{"compound": "LiSiAsTe", "space_group": "No. 29", "method": "HSE06", "calculated direct band gap [eV]": 2.32}
{"compound": "Sn2PbIF5", "space_group": "No. 8", "method": "optB86b-vdW", "formation energy per atom [eV/atom]": -2.1}
{"compound": "GeTe", "space_group": "No. 62", "method": "r2SCAN+rVV10", "formation energy per atom [eV/atom]": 0.0, "experiment": "GeTe (R3m): formation enthalpy = -0.174 eV/atom"}
{"compound": "Be3Co8Ta3", "space_group": "No. 225", "method": "the learned potential PET-OMATPES, at its own relaxed structure and not DFT's", "mean atomic volume of the MLFF-optimized structure [Å^3/atom]": 11.24, "formation energy from a machine learning potential at its own optimized geometries [eV/atom]": -0.141, "machine-learned force field energy above the hull of competing phases at MLFF-optimised geometries [meV per atom]": 75}
{"compound": "Ca5La2N10", "space_group": "C2/m", "method": "r2SCAN", "maximum magnetic moment on an individual atom [Bohr magnetons]": 0.07, "magnetization [T]": 0.02, "magnitude of the spin polarization at the Fermi level [%]": 12, "energy advantage of parallel spin alignment over the best alternative arrangement [meV per magnetic atom]": 1}
{"compound": "Cu2PbF6", "space_group": "No. 5", "method": "r2SCAN", "net magnetic moment μ [Bohr magnetons per atom]": 0.0}
{"compound": "AlCu2BS4", "space_group": "No. 82", "method": "HSE06", "calculated bandgap [eV]": 3.0}
{"compound": "CoB2O4F2", "space_group": "No. 8", "method": "r2SCAN+rVV10", "calculated bandgap [eV]": 1.8}
{"compound": "Cu2ZnGeTe4", "space_group": "Pmn21", "method": "r2SCAN", "formation energy per atom [eV/atom]": -0.2}
{"compound": "Sr3BrClF4", "space_group": "No. 65", "method": "PBE", "formation energy per atom [eV/atom]": -3.4}
{"compound": "Be2NiLuSi", "space_group": "No. 107", "method": "r2SCAN", "net magnetic moment μ [Bohr magnetons per atom]": 0.0}
{"compound": "Bi3Au2Pd", "space_group": "No. 182", "method": "r2SCAN", "formation energy per atom [eV/atom]": -0.1}
{"compound": "VNbCs2Br6", "space_group": "No. 164", "method": "r2SCAN+U+rVV10", "formation energy per atom [eV/atom]": -1.4}
{"compound": "BaTiN2", "space_group": "P4/nmm", "method": "r2SCAN+rVV10", "compression modulus [GPa]": 117}
{"compound": "HgCuCaF7", "space_group": "No. 148", "method": "r2SCAN", "net magnetic moment μ [Bohr magnetons per atom]": 0.0}
{"compound": "TlCs2AsBr6", "space_group": "No. 225", "method": "r2SCAN", "formation energy per atom [eV/atom]": -1.2}
{"compound": "AcSI", "space_group": "No. 166", "method": "r2SCAN", "net magnetic moment μ [Bohr magnetons per atom]": 0.0}
{"compound": "Os3AgO9", "space_group": "No. 191", "method": "PBEsol", "V/N [Å^3/atom]": 13}
{"compound": "MoO3-II", "space_group": "No. 11", "method": "HSE06", "calculated bandgap [eV]": 3.3, "experiment": "MoO3 (orthorhombic alpha-MoO3, Pnma): band gap = 3.2 eV"}
{"compound": "WRe2B6", "space_group": "Cmcm", "method": "r2SCAN", "compression modulus [GPa]": 343}
{"compound": "Mn2ZnO4", "space_group": "No. 88", "method": "r2SCAN", "formation energy per atom [eV/atom]": -2.0, "experiment": "Mn2ZnO4 (hetaerolite, I41/amd): formation enthalpy = -1337 kJ/mol (298.15 K)"}
{"compound": "Mo3Mn3O8", "space_group": "No. 12", "method": "r2SCAN+U", "maximum magnetic moment on an individual atom [Bohr magnetons]": 4.01, "magnetization [T]": 0.20, "energy advantage of parallel spin alignment over the best alternative arrangement [meV per magnetic atom]": -117}
{"compound": "CaNaP", "space_group": "No. 189", "method": "HSE06", "calculated bandgap [eV]": 2.0}
{"compound": "BeSnF4", "space_group": "P2/c", "method": "rev-vdW-DF2", "crystal density [g/cc]": 3.81}